First-principles data

PET-OMAD-S (machine-learned potential) predicts that bcc niobium metal (uniaxial strain ∥ [110]: -1%) has a volume of 17.5 Å³/atom. Experimentally, unstrained Nb (Im-3m) has a volume of 18.56 Å³/atom (diffraction).